Crystal	Symmetry	Case	Theory	Remark	Result	experimental value
Pb3Sn2	Cmcm	-	PBEsol	-	mass per unit volume 9.83 g/cc; energy relative to the most stable decomposition products 27 meV per atom; Fermi-level density of states 0.47 per eV per atom	-
InSnSiAs	R3m	(01-12) surface	r2SCAN+rVV10	may be polar	surface energy γ 0.96 J m⁻²	-
KSbO(OH)4	P4/m	-	r²SCAN	-	energy separation to the next conduction band at the CBM 2.43 eV; minimum VB1–VB2 splitting over states near the VBM 0.00 eV; minimum eigenvalue of the hole effective-mass tensor 2.06 m₀; largest principal effective mass of holes 26.87 m₀; magnitude of the exchange splitting of the valence band edge 0.00 eV; splitting between the top two valence bands at the VBM 0.15 eV	-
TlNbO2Br2	Amm2	-	r2SCAN+rVV10	-	pressure derivative of the average refractive index (dn/dP) 23.61 10⁻³ per GPa; largest stress-optical coefficient 202 per TPa; highest AO figure of merit for longitudinal acoustic waves 59.55 10⁻¹⁵ s³/kg; Brillouin figure (n⁷p²/ρv)_max 1594.2 10⁻⁹ m² s/kg	-
TlPaO3	Pm-3m	-	HSE06	-	optical dielectric constant 5.14; lowest optical phonon frequency at Γ 54 cm⁻¹; max. Gamma-point phonon frequency (incl. LO/TO splitting) 645 cm⁻¹	-
RbRhTe2	P6_3/mmc	-	PBEsol, with the gap widened to HSE06's	-	optical dielectric constant ε∞ with the gap opened to match HSE06 12.2; static dielectric constant with the band gap corrected to the HSE06 value 13.8	-
BaPt2Au(10-17)	R-3m	-	r²SCAN	-	work function Φ 2.46 eV	-
Pb2TeSe	R-3m	-	HSE06	-	calculated Eg^dir 0.94 eV	PbSe0.5Te0.5 (alloy, Fm-3m): band gap = 0.3 eV (300 K, optical gap)